Computed values

[DFT (r2SCAN)] rhombohedral perovskite LaAlO3: slope of ω(P) for the highest-energy phonon = 5.8 cm-1/GPa, Grüneisen parameter γi of the highest-wavenumber mode = 1.53, smallest Gruneisen parameter of phonon modes at 50 cm-1 and above = -4.3, elastic bulk modulus = 201 GPa [experimental value: bulk modulus 195.8 GPa (average of Carpenter et al.'s measured elastic constants)]